DFT results

inverse Heusler Fe2CoSi (space group F-43m) / BEEF-vdW, with its ensemble's spread / E_form -0.34 eV atom⁻¹
monoclinic Pb2Nb2O3(SeO3)4 (space group No. 15), at the r²SCAN equilibrium geometry / G₀W₀@HSE06 / computed min. direct gap 4.95 eV
cubic KTaO3 (space group No. 221), at the r²SCAN equilibrium geometry / an optimally tuned hybrid with spin-orbit coupling / computed min. direct gap 4.50 eV [measured: smallest direct gap = 4.35 eV (single crystal, spectroscopic ellipsometry)]
cubic Co3O4 (space group No. 227) / r2SCANh / stiffness matrix element C33 318 GPa / stiffness matrix element C44 118 GPa / stiffness matrix element C66 118 GPa
CuCd(SeO3)2 (space group P21/c) / r2SCANh (remark: in its own antiferromagnetic order) / magnetic moment 0.00 μB per atom
AlN, at the r²SCAN equilibrium geometry / HLE17 / computed band gap Eg 4.85 eV [measured: band gap = 6.2 eV (wurtzite, 298 K)]
skutterudite CoAs3 (space group No. 204) / revPBE / incompressibility 108 GPa [measured: bulk modulus = 101 GPa (skutterudite)]
geikielite (MgTiO3) / revPBE / optical dielectric constant 4.67
tetragonal AgInTe2 (space group No. 122) / vdW-DF-cx / E_form -0.17 eV atom⁻¹ [measured: formation enthalpy = -0.3187 eV/atom]
Na2Ti3O7 (space group P21/m) / LDA (remark: the highest polar mode's) / zone-center transverse-optic mode frequency ωTO 913 cm-1
cubic spinel CdCr2O4 / r2SCAN+D3 / E_form -2.15 eV atom⁻¹
orthorhombic CsGeB3O7 (space group No. 33) / r2SCAN+D4 / E_form -2.42 eV atom⁻¹
B1 KF / LAK / cell volume per atom 18.4 Å³/atom [measured: volume = 19.11 Å³/atom (diffraction)]
Be2SiO4 (space group R-3) / PBE / cell volume per atom 9.1 Å³/atom [measured: volume = 8.82 Å³/atom (diffraction)]
brannerite-type MgV2O6 / r2SCANh / cell volume per atom 11.2 Å³/atom [measured: volume = 11.28 Å³/atom (diffraction)]
vacancy-ordered double perovskite Cs2SnI6 / B3LYP / computed band gap Eg 1.49 eV
tetragonal Ba2Cu3O4Cl2 (space group No. 139) / r2SCANh / computed min. direct gap 2.39 eV
beta-K2SO4-type Tl2SeO4 / r2SCAN0 (remark: it relaxed far from the starting structure) / cell volume per atom 19.1 Å³/atom [measured: volume = 18.91 Å³/atom (diffraction)]
monoclinic KYbSiS4 (space group No. 4) / r2SCAN+rVV10 / E_form -1.52 eV atom⁻¹
CuMnO2 (space group C2/m) / r2SCAN+rVV10 (remark: in its own antiferromagnetic order) / magnetic moment 0.00 μB per atom
CaF2 (space group Fm-3m) / PBEsol / highest zone-centre mode frequency (LO/TO splitting included) 465 cm-1 / ωLO(q → 0) 465 cm-1 [measured: zone-centre LO phonon = 473 cm⁻¹ (fluorite)]
monoclinic ZrSe3 (space group No. 11) / HSE06 / computed min. direct gap 1.37 eV
C15 YbAl2 / r2SCAN+D4 / a-axis length 7.797 Å [measured: a = 7.884 Å (powder XRD)]
GdRh2Si2 (space group I4/mmm) / r2SCAN+D4 (remark: in its own antiferromagnetic order) / magnetic moment 0.00 μB per atom
trigonal SrCd2Sb2 (space group No. 164), geometry optimized at the r²SCAN+rVV10 level / HSE06 with spin-orbit coupling / computed min. direct gap 0.44 eV
Re3B (space group Cmcm) / r2SCAN, at 300 K with vibrations / cell volume per atom 12.4 Å³/atom [measured: volume = 12.21 Å³/atom (diffraction)]
thiospinel FeCr2S4 / optB86b-vdW / longitudinal sound velocity 5.84 km s⁻¹ / transverse acoustic velocity 3.12 km s⁻¹ / TD 403 K [measured: Debye temperature = 250 K (cubic spinel, Moessbauer Debye temperature, Moessbauer spectroscopy)]
SrBi2O6 (space group P-31m), on the r2SCAN structure / LC-ωPBE / computed band gap Eg 7.93 eV [measured: optical gap = 2.0 eV (diffuse reflectance)]
Heusler Ni2NbAl / MS2 / E_form -0.41 eV atom⁻¹
tetragonal Co2B (space group No. 140) / vdW-DF-cx / cell volume per atom 8.5 Å³/atom [measured: volume = 8.85 Å³/atom (diffraction)]
A15 Nb3Au / BEEF-vdW / longitudinal sound velocity 4.85 km s⁻¹ / transverse acoustic velocity 2.33 km s⁻¹ / TD 289 K [measured: Debye temperature = 253 K (by calorimetry)]
Fe3Al (space group Fm-3m) / MS2 / incompressibility 179 GPa [measured: bulk modulus = 147 GPa (sound velocities)]